crystal & space group & case & theory & result & measured \\
\hline
Bi1 Li1 S2 & Fd$\bar{3}$m, cubic & - & G0W0 from r²SCAN (with r²SCAN's spin-orbit coupling added) & calculated least direct gap by G0W0 with spin-orbit coupling 2.23 eV; calculated excess of the least direct gap over the band gap by G0W0 with spin-orbit coupling 0.33 eV & - \\
Al1 Li4 Mg1 & Immm, orthorhombic & - & r²SCAN with the coupling to phonons & Sommerfeld coefficient γ in r2SCAN 6.85 mJ/(mol K²) & - \\
RbBr2Cl & R3m & - & r²SCAN+rVV10 with independent particles and HSE06's gap, at 589 nm & birefringence at 589 nm, if that lies below the direct gap 1.106 & - \\
Zn2InSi2As5 & C2221 & - & r²SCAN+rVV10 with independent particles and HSE06's gap & electronic permittivity by independent particles 10.56; spread of the onset of absorption between polarisations 0.05 eV; limiting solar efficiency of a film 100 nm thick 16.4 %; absorption coefficient at 589 nm 3.25 per μm & - \\
H4 Li3 Pt3 & P$\bar{3}$m1, trigonal & - & r2SCAN meta-GGA & formation energy -0.4 eV/atom & - \\
La1 Pt1 Si1 & I4$_1$md, tetragonal & - & r2SCAN meta-GGA & resistivity at 300 K of a square wire 8 nm wide in r2SCAN 131.5 μΩ cm & - \\
C4 I11 Y10 & C2/m, monoclinic & - & r²SCAN+rVV10 & volume 28 Å³/atom & - \\
w-boron arsenide & - & - & r2SCAN meta-GGA & net magnetic moment 0.0 μB/atom & - \\
sodium metavanadate (NaVO$_3$) & R$\bar{3}$, rhombohedral & - & r2SCAN meta-GGA & highest vibration at Γ, without the longitudinal shift 850 cm⁻¹; strongest Raman line between 120 and 400 cm⁻¹ 276 cm⁻¹; scattering efficiency of the strongest Raman line between 120 and 400 cm⁻¹ 459.0 10⁻⁹ per cm and steradian; scattering efficiency of all the Raman lines between 120 and 400 cm⁻¹, longitudinal ones aside 1073.3 10⁻⁹ per cm and steradian; share of the strongest Raman line between 120 and 400 cm⁻¹ in the spectrum's area 14 % & - \\
CuGa2Ge2P5 & C2 & temperature: 300 & Boltzmann equation in r²SCAN & mean lattice thermal conductivity in r2SCAN at 300 K 44.9 W/(m K) & - \\
Ge2 Ru2 Th1 & I4/mmm, tetragonal & - & r2SCAN meta-GGA & phonon-limited resistivity at 300 K 23 μΩ cm & - \\
sodium hexathiohypodiphosphate (Na$_4$P$_2$S$_6$) & C2/m, monoclinic & - & r2SCAN meta-GGA & volume 23 Å³/atom & - \\
Mg1 Sr7 & P4/mmm, tetragonal & - & PBEsol with the coupling to phonons & Sommerfeld coefficient γ 31.17 mJ/(mol K²) & - \\
Li4Al3Ge3O12I & P-43n & - & r2SCAN meta-GGA & largest coupling of a longitudinal thickness vibration 0.7 %; largest longitudinal piezoelectric strain coefficient 2.4 pC/N; largest longitudinal piezoelectric stress coefficient 0.19 C/m²; largest transverse coefficient e31,f of a clamped film 0.17 C/m²; largest longitudinal piezoelectric voltage coefficient 49.6 mV m/N; largest harvesting figure e31,f²/ε 0.6 GPa & - \\
Ac2 Sn1 Te5 Tl2 & Cm, monoclinic & - & r2SCAN meta-GGA & electronic permittivity 9.81 & - \\
Mn5 O14 Tl3 & R$\bar{3}$m, rhombohedral & - & r²SCAN+U & largest atomic moment 3.50 μB; magnetisation 0.79 T; lead of parallel spins over the best other order 7 meV per magnetic atom & - \\
Hg1 Na2 Sr2 & I4/mmm, tetragonal & - & DFT (PBEsol) & formation energy -0.2 eV/atom & - \\
Cl1 H1 Zr1 & R$\bar{3}$m, rhombohedral & - & anisotropic Eliashberg theory in r²SCAN & superconducting temperature by anisotropic Eliashberg theory in r2SCAN 3.5 K & - \\
Al3 F19 Pb5 & I4cm, tetragonal & - & r2SCAN meta-GGA & volume 14 Å³/atom & volume 13.38 Å³/atom (160 K, diffraction) \\
sodium peroxide (Na$_2$O$_2$) & Cmce, orthorhombic & - & r²SCAN+rVV10 & lowest optical vibration at Γ 138 cm⁻¹; highest vibration at Γ, with the longitudinal shift 863 cm⁻¹ & - \\
Ni3Zn & Pm-3m & - & r2SCAN meta-GGA & formation energy -0.1 eV/atom & - \\
Hf3 O9 Ra2 Sr1 & Fmmm, orthorhombic & - & r2SCAN meta-GGA & electronic permittivity 4.30; lowest optical vibration at Γ 48 cm⁻¹; highest vibration at Γ, with the longitudinal shift 817 cm⁻¹; mean frequency of the polar vibrations 121 cm⁻¹ & - \\
Mg1 Sb1 Tl1 & P4/nmm, tetragonal & - & r²SCAN+rVV10 & formation energy -0.3 eV/atom & - \\
double perovskite calcium magnesium tungstate & - & - & r2SCAN meta-GGA & net magnetic moment 0.0 μB/atom & - \\